Calculated properties

When Ca2O4Sn (space group #55) is calculated with PET-MAD-S 1.6 (machine-learned potential), the volume is 13.0 Å³/atom. In the lab, it shows a volume of 13.02 Å³/atom (diffraction).
We ran rev-vdW-DF2 on a sheet of GeSb2Se4 (space group R3m) (1 layer) (remark: doubtful) and found that its cleavage energy is 0.35 J/m2.
We ran rSCAN on ordered In0.5Ga0.5BiO3 (space group #146) and found that its mean electron effective mass is 0.97 m_e.
We ran PBEsol on a Ni-for-Fe substitution (4-fold site) in magnetite (Fe3O4) (space group #227) (1 out of 12) and found that its lattice constant a is 8.247 Å, its mean distance from the doped site to its 4 nearest neighbours is 1.868 Å and its change in volume per atom is -0.726 %.
When ordered Ta0.5Nb0.5P(1 1 0) surface (space group #25) (3.5 Å thick) is calculated with PBEsol, the mean distance to the nearest neighbour is 2.447 Å, the distance between the film's outermost nuclei is 2.811 Å and the shortest distance between two atoms is 2.425 Å.
We ran MACE-MPA-0 (machine-learned potential) on a sheet of BiSbI2Br4 and found that its formation energy is -0.80 eV/atom.
We ran LDA (VWN) on ordered Zr0.5Ti0.5Se2 (space group #10) and found that its density of states within about 0.2 eV of the Fermi level is 0.236 states/eV per atom.
When the (100) surface of Ga4AlN5 (space group I-4) (10.6 Å film) is calculated with HSE06@PBE, the computed smallest direct gap is 0.595 eV. In the lab, Al0.2Ga0.8N (alloy, P63mc) shows a band gap of 3.81 eV (film, photoluminescence peak).
When Cu3Ni (space group Pm-3m) is calculated with PBE, the Drude plasma energy (mean over directions) is 5.949 eV, the resistivity times mean free path, ρλ (mean over directions) is 8.028 10⁻¹⁶ Ω m² and the energy of mixing from Ni and Cu in the Fm-3m structure is 12.04 meV/atom.
We ran PBEsol+D3(BJ) on La8O4S7Se (space group #1) (remark: doubtful) and found that its mean electron effective mass is 1.49 m_e.
When NiSi (space group #59) is calculated with WC, the density of states within about 0.2 eV of the Fermi level is 0.290 states/eV per atom and the mean Fermi velocity is 5.686 10⁵ m/s.
We ran r2SCAN+rVV10 on a nanosheet of ordered W0.5Mo0.5Te2 (space group #51) (number of layers: 1) and found that its computed smallest direct gap is 1.205 eV.
When a neutral Hf vacancy in HfTi2N3 (space group I4/mmm) (30-atom cell) is calculated with optB88-vdW, the density of states within about 0.4 eV of the Fermi level is 0.341 states/eV per atom.
When AlInSe3 (space group #161) is calculated with PBEsol, the volume is 22.7 Å³/atom.
When neutral Ge on the Si site (site 2 of 3) in ordered Ge0.7Si0.3 (space group #8) (in the silicon-rich limit, using a cell of 30 atoms) is calculated with PET-OMAD-S (machine-learned potential), the formation energy is -0.05 eV.
When Al2P3Sc (space group #187) is calculated with PBEsol, the density of states within about 0.2 eV of the Fermi level is 0.191 states/eV per atom.
When Ge2IrNi3Si2 (space group #6) is calculated with PET-OMat-S (machine-learned potential), the elastic Debye temperature is 379.4 K.
When LaNaP4Zn4 (space group #10) is calculated with LDA (remark: doubtful: it includes the strain energy of another functional's geometry), the formation energy is -0.59 eV/atom.
We ran LDA on NbO4W(0 1 0) surface (space group #65) (14.1 Å thick) and found that its work function is 5.23 eV.
When neutral interstitial H in ordered Sn0.125Si0.875C (space group #6) (supercell size: 32 atoms, reference: pure elements) is calculated with PBE+D3 (remark: doubtful: it includes the strain energy of another functional's geometry), the formation energy is 2.60 eV.
When a neutral O-site vacancy (next to 2 Ti) in BaO3Ti (space group #6) ((001) biaxial strain ε = -1%, 30-atom cell, relative to the pure elements) is calculated with MACE-MPA-0 (machine-learned potential), the formation energy is 5.28 eV.
We ran PBEsol on In substituting for Zn in ZnAl2O4 (space group Cmcm) (1 in 6) and found that its lattice constant a is 2.815 Å, its lattice constant b is 9.289 Å, its lattice constant c is 9.581 Å, its mean distance from the doped site to its 6 nearest neighbours is 2.255 Å and its change in volume per atom is 2.961 %.
When a neutral Zn-site vacancy (site 1 of 2) in ordered Mg0.2Zn0.8O (space group #166) (supercell size: 40 atoms, reference: pure elements) is calculated with PBE, the formation energy is 4.29 eV.
We ran PET-OMat-S (machine-learned potential) on a neutral Al vacancy in AlSb (space group F-43m) (54-atom cell, Sb-rich) and found that its formation energy is 2.08 eV.
We ran rev-vdW-DF2 on a nanosheet of S4TaW (space group #6) (number of layers: 1) and found that its density of states within about 0.2 eV of the Fermi level is 0.462 states/eV per atom.
When CuNi2Sn (space group #40) is calculated with r2SCAN+rVV10 (remark: doubtful: it includes the strain energy of another functional's geometry), the formation energy is -0.11 eV/atom.
We ran SevenNet-0 (machine-learned potential) on ordered Mg0.2Zn0.6Cd0.2O (space group #8) and found that its transverse speed of sound in a polycrystal is 2.582 km/s and its elastic Debye temperature is 366.5 K.
When a neutral Mg-site vacancy in AlB4Mg (space group #71) (supercell size: 24 atoms, reference: pure elements) is calculated with revTPSS (remark: doubtful: it includes the strain energy of another functional's geometry), the formation energy is 2.21 eV.
When a N-for-O substitution (next to 2 Zr) in ordered PbZr0.5Ti0.5O3 (space group #38) (with 16.7% nitrogen) is calculated with PBEsol, the net spin moment of the cell is 0.927 μB and the largest spin moment on one atom is 0.556 μB.
We ran r2SCAN+rVV10 on a Ga-for-Ge substitution in ordered TiSi0.75Ge0.25 (space group #69) (1 out of 4) (remark: doubtful: it includes the strain energy of another functional's geometry) and found that its substitution energy is -0.09 eV.
When BiGe2SbTe5 (space group #8) is calculated with revTPSS (remark: doubtful: it includes the strain energy of another functional's geometry), the formation energy is -0.10 eV/atom.
We ran PBEsol on FeLiO2 (space group #141) and found that its density of states within about 0.2 eV of the Fermi level is 0.571 states/eV per atom and its largest spin moment on one atom is 2.749 μB. In the lab, it shows an ordered moment of 4.5 μB (tetragonal, for Fe, 77 K).